Calculated properties

## Zn2FeF6 [C2/m]
r²SCAN+U results
calculated energy band gap: 2.07 eV

## LiIn3As2Se2 [P-4m2]
TASK results
calculated energy band gap: 1.45 eV

## Cs7B12H12 [R-3m]
r2SCAN meta-GGA results
D_calc: 2.24 g/cm³
energy above the lowest-energy combination of other phases: 20 meV atom⁻¹
E_coh per atom: 3.79 eV/atom
Fermi-level density of states: 0.17 per eV per atom

## Fe2IrAg4Au5 [P4/mmm]
r2SCAN meta-GGA results
bulk modulus B_0: 143 GPa

## MnNiAl4 [I4_1/amd], double counting: fixed, bands: r2scan, kelvin: 600
r²SCAN+DMFT at 600 K with a fixed double counting results
relative change in resistivity for a tenfold reduction in the assumed scattering rate: 43 %
κ_el (DMFT, PM phase, T = 600 K): 6.6 W/(m K)

## KNaAl2Te4 [P4/mcc]
r²SCAN+rVV10 results
bulk modulus B_0: 25 GPa

## V2CCl2 [P-3m1]
r2SCAN meta-GGA results
largest site-resolved magnetic moment: 0.67 μ_B
saturation magnetisation μ_0M_s: 0.00 T
abs((N_↑ − N_↓)/(N_↑ + N_↓)) at E_F: 0.00 %
E(lowest non-FM order) − E(FM): -7 meV per magnetic atom

## (111) NaAuGe2Cl6 surface [Pa-3]
r2SCAN meta-GGA results
specific surface energy: 0.12 J/m^2

## (100) MgAu2O4 surface [P2_1/c]
r2SCAN meta-GGA results
specific surface energy: 0.35 J/m^2

## AgAl2P5 [I-42m]
MPB, on r²SCAN with the gap of HSE06 results
minimum waveguide pitch (two guides, λ = 1550 nm): 1100 nm

## LiMg2O2F [P-3m1]
r²SCAN+U results
calculated energy band gap: 4.35 eV

## ZrAuIn [F-43m]
HSEsol results
E_form: -0.61 eV/atom

## TaNb4Cd5 [Amm2]
r2SCAN meta-GGA results
electrical resistivity of a square nanowire 8 nm wide at room temperature (r2SCAN): 38.3 μΩ·cm

## GaO [Pnnm]
r2SCAN meta-GGA results
bulk modulus B_0: 26 GPa

## Cu4Cd2Zn [R-3]
r2SCAN meta-GGA results
modulus of rigidity (G): 33 GPa
Young's modulus: 90 GPa

## Ag3CuSi2Te6 [P1]
r²SCAN+rVV10 results
volume: 28.7 Å^3/atom

## RhSn [P6/mmm]
DFT (PBEsol) results
volume: 19.1 Å^3/atom
expt.: RhSn (P213): volume 16.90 Å³/atom (diffraction)

## CdSiO3 [I4_1/a]
r2SCAN meta-GGA results
E_form: -2.29 eV/atom
expt.: CdSiO3 (phase not stated): formation enthalpy -2.465 eV/atom (298 K)

## NiSiTe [Pbca]
r²SCAN, with independent particles results
film extinction coefficient at 365 nm: 3.31
thin-film refractive index (n) at λ = 365 nm: 2.73

## NaLi4F5 [C2/m]
r2SCAN meta-GGA results
D_calc: 2.73 g/cm³
energy above the lowest-energy combination of other phases: 32 meV atom⁻¹
E_coh per atom: 4.27 eV/atom

## Y4N3Br [P3m1]
r²SCAN+rVV10 results
remark: the magnetic order is undecided
magnetization M: 0.08 μ_B/atom

## Al2SeO6 [Pnnm]
HSE06 hybrid DFT results
calculated energy band gap: 4.82 eV

## triclinic BiNiO3, element: O
harmonic phonons (r²SCAN+U, with PBEsol+U's Born charges) results
lowest q = 0 optical phonon wavenumber at the r2SCAN+U level (negative for an unstable mode): 73 cm^-1
r2SCAN+U maximum zone-center phonon frequency without the nonanalytic correction: 559 cm^-1
minimum phonon frequency over cell-doubling q-points calculated with r2SCAN+U (negative values indicate imaginary modes): 51 cm^-1
imaginary soft-mode frequency from r2SCAN with a Hubbard U correction (most negative value, 0 if none): 0 cm^-1
phonon ω_max (r2SCAN+U): 582 cm^-1
centroid of the r2SCAN+U phonon DOS: 306 cm^-1

## Lu2O3 [C2/m]
PBE0 results
calculated energy band gap: 6.38 eV
expt.: Lu2O3 (Ia-3): band gap 5.79 eV (optical spectra)

## V2O5 [P4/n]
r²SCAN+U results
volume: 12.6 Å^3/atom
expt.: V2O5 (Pmmn): volume 12.65 Å³/atom (diffraction)

## Cr2TcO6 [P4_2/mnm]
r²SCAN+U results
bulk modulus B_0: 233 GPa

## Sr3AgCu2O6 [Cmcm], gap: own, wavelength: 589, thickness: 50
r²SCAN+U with independent particles and r²SCAN+U's gap results
abs. coeff. (589 nm): 3.25 per μm
theoretical maximum solar cell efficiency for a film 50 nm thick: 17.0 %
IPA optical dielectric constant: 7.36

## (111) Ir6Zn2B surface [Fm-3m]
r2SCAN meta-GGA results
workfunction: 5.28 eV

## Ca3Sc4O8 [P4_332]
r²SCAN, for the best-conducting or the mean polarisation results
energy of the lowest-lying plasmon mode for the most conducting or the mean polarization: 1.97 eV

## YGeTe3 [Cmc2_1]
r²SCAN+rVV10 results
D_calc: 5.30 g/cm³
energy above the lowest-energy combination of other phases: 5 meV atom⁻¹
E_coh per atom: 4.04 eV/atom

## CrCoB3 [Cmcm]
r2SCAN meta-GGA results
D_calc: 6.20 g/cm³
energy above the lowest-energy combination of other phases: 6 meV atom⁻¹
E_coh per atom: 5.65 eV/atom
Fermi-level density of states: 0.35 per eV per atom

## CuZn2 [P2_1/m]
r²SCAN+rVV10 results
magnetization M: 0.00 μ_B/atom